compound & symmetry & case & measured & method & remark & result \\
\hline
GeSn & Cm, No. 8 & - & - & DFT (LDA) & - & density of states within about 0.2 eV of the Fermi energy 0.139 states/eV per atom \\
In3AlP3Sb & R3m & +2.25% shear strain between [0001] and [11-20] & - & DFT-PBEsol & - & lowest optical-branch frequency at the BZ center (negative for an imaginary mode) 31.06 cm-1 \\
AgBi2O6P & P2/m, No. 10 & - & - & DFT-r2SCAN & doubtful: the cell and its end members may not have kept one structure & mixing energy relative to AgBi3O6 and AgP3O6 in the P2/m structure 406.3 meV per atom \\
TiMoSi2C4 & P3m1 & at 4 GPa & - & DFT-PBEsol & - & density of states within about 0.2 eV of the Fermi energy 0.274 states/eV per atom \\
Al2SiZr & I-4m2, No. 119 & - & - & DFT-HSE06 & - & density of states within about 0.2 eV of the Fermi energy 0.166 states/eV per atom; mean Fermi velocity ⟨vF⟩ 4.616 10⁵ m/s \\
Ruddlesden–Popper Cs2CdCl4 & I4/mmm & - & - & HSE06+BSE & - & Eb (lowest direct exciton) 0.932 eV; lowest bright exciton energy 3.987 eV; real part of the complex refractive index at 589 nm with excitonic effects 1.854 \\
Al4CO4 (aluminium tetraoxycarbide) & Cmc21, No. 36 & biaxially strained by +0.5% in the (001) plane & - & DFT-HSE06 & - & theoretical band-gap energy 5.19 eV \\
AlLuO7Si2 & C2, No. 5 & - & - & DFT-r2SCAN & - & mean atomic volume 10.8 Å³ per atom \\
Ba2AlNbO6 (barium aluminum niobate) & Fm-3m, No. 225 & - & - & DFT (LDA) & doubtful: it includes the strain energy of another functional's geometry & formation energy per atom -3.42 eV per atom \\
Ga2LaNi2Sc & C2/m, No. 12 & - & - & DFT-r2SCAN & - & mean atomic volume 18.4 Å³ per atom \\
Cu3Mg2Ni & P-3m1, No. 164 & - & - & DFT-PBEsol & - & mean atomic volume 13.5 Å³ per atom \\
Co2C (dicobalt carbide) & Pnnm, No. 58 & biaxially strained by -1.5% in the (001) plane & unstrained Co2C (Pnnm): volume = 9.38 Å³/atom (diffraction) & DFT-PBEsol & - & mean atomic volume 8.6 Å³ per atom \\
InAl3As2Sb2 & R3m & - & - & DFT-HSE06 & - & lowest optical-branch frequency at the BZ center (negative for an imaginary mode) 41.72 cm-1 \\
LuSSi & P4/nmm, No. 129 & - & - & SG4 & - & theoretical band-gap energy 0.00 eV \\
In2N5Sc2Y & Cm, No. 8 & - & - & DFT-HSE06 & - & theoretical band-gap energy 2.31 eV \\
S5SeSn3 & R3, No. 146 & - & - & optB88-vdW & - & theoretical band-gap energy 0.79 eV \\
BaMg2P2 & P-3m1, No. 164 & - & - & DFT (LDA) & - & mean atomic volume 23.9 Å³ per atom \\
TaRuAl & Imma & - & - & r2SCAN+rVV10 & - & mean atomic volume 15.1 Å³ per atom \\
LaAuAl & Imm2 & on the lattice of LaZnAl & - & rVV10 & - & density of states within about 0.4 eV of the Fermi energy 0.645 states/eV per atom \\
AlBaInSe2Te2 & Ama2, No. 40 & - & - & DFT-r2SCAN & - & formation energy per atom -1.19 eV per atom \\
Be2PN3 & Cmc21 & +1.5% uniaxial strain along [001] & - & DFT-r2SCAN & - & lowest optical-branch frequency at the BZ center (negative for an imaginary mode) 329.6 cm-1; mean clamped-ion dielectric constant 4.364; polarization-averaged long-wavelength refractive index 2.089 \\
Fr3CsBr4Cl4 & Amm2 & - & - & DSH & - & theoretical minimum vertical band gap 5.507 eV \\
GeYZn2 & P4/mmm, No. 123 & biaxially strained by +1.6% in the (001) plane & - & PET-OMAD-S (machine-learned potential) & - & strain energy 4.584 meV per atom; average in-plane normal stress (+ tensile, − compressive) 2.454 GPa \\
Ga6InSb7 & R3m, No. 160 & - & - & DFT-HSE06 & - & theoretical band-gap energy 0.46 eV \\